formula & space group & method & remark & formation energy from the elements [eV/atom] & expt. \\
\hline
SnSiO4 & C2/m & r2SCAN & doubtful: it includes the strain energy of another functional's geometry & -2.2 & - \\
ZnFeO2 & P4/mmm & PW91 & - & -1.1 & - \\
V$_2$AlO$_4$ & Fd-3m & LDA & - & -2.7 & - \\
CoNi$_2$Sn$_6$ & P-3m1 & TPSS & doubtful: it includes the strain energy of another functional's geometry & -0.2 & - \\
CdAuAlO$_4$ & R3m & PBEsol & - & -1.3 & - \\
In$_2$NiAg$_2$Cu$_7$ & Pmm2 & r2SCAN+rVV10 & - & 0.1 & - \\
strontium plumbate & Pm-3m & PBEsol & - & -1.7 & SrPbO3 (Pnma): formation enthalpy -949.4 kJ/mol (powder, 298.15 K, isoperibol solution calorimetry in 6M HCl) \\
Ga3AlAs4 & Pc & PBEsol & - & -0.3 & - \\
KCuI3 & P63/mmc & PBEsol & - & -0.8 & - \\
YZrFe$_2$Co$_2$ & Imm2 & MACE-MPA-0 (machine-learned potential) & - & -0.2 & - \\
Ca$_6$SnGeO$_2$ & P4/mmm & PBE+D3(BJ) & - & -1.7 & - \\
CrNbC$_2$ & P4/mmm & PET-OMat-S (machine-learned potential) & - & -0.1 & - \\
Mg$_2$LaNi$_6$Cu$_3$ & P6$_3$/mmc & PBE & - & -0.2 & - \\
bismuth antimonide & R3m & rSCAN & - & 0.0 & - \\
Ti8Al4CN3 & P-3m1 & r2SCAN & - & -1.2 & - \\
BiInO$_2$Te & I4mm & r2SCAN & doubtful: it includes the strain energy of another functional's geometry & -1.0 & - \\
MgMnO2 & I41/amd & PBE+U & - & -2.5 & - \\
ZrSn$_4$S$_{10}$ & P-3m1 & vdW-DF & - & -0.8 & - \\
willemite-II silicon nitride & I-43d & r2SCAN+rVV10 & doubtful: it includes the strain energy of another functional's geometry & -1.3 & Si3N4 (β, P63): formation enthalpy -827.8 kJ/mol \\
Mg3Zn2O5 & C2/m & MACE-MPA-0 (machine-learned potential) & - & -2.3 & - \\
Mg3Zn5Te8 & Pm & MACE-MPA-0+D3(BJ) (machine-learned potential) & - & -0.5 & - \\
Nb4Pd3P8 & P-4m2 & BLYP & doubtful: it includes the strain energy of another functional's geometry & -0.3 & - \\
PbZnSeTe & P3m1 & PBEsol & - & -0.3 & - \\
Ga$_7$AlAs$_8$ & Pm & MACE-MPA-0 (machine-learned potential) & - & -0.4 & - \\
HfZr$_2$TiO$_8$ & C2/m & r2SCAN & doubtful: it includes the strain energy of another functional's geometry & -3.7 & - \\
Ag$_3$PO$_3$ & R3c & PBE+D3 & - & -0.8 & - \\
HfPtTe4 & P2/m & LAK & doubtful: it includes the strain energy of another functional's geometry & -0.5 & - \\
Ti$_3$GeO$_4$ & Imm2 & PBEsol & - & -2.2 & - \\
BST50 & P4/mmm & PBEsol & - & -3.3 & - \\
SnPbSeTe & Pm & rev-vdW-DF2 & - & -0.4 & - \\
Li2Cu2TeO6 & C2/m & SevenNet-0 (machine-learned potential) & - & -1.2 & - \\
AlInAs2 & P4/mmm & SCAN & doubtful: it includes the strain energy of another functional's geometry & 0.1 & - \\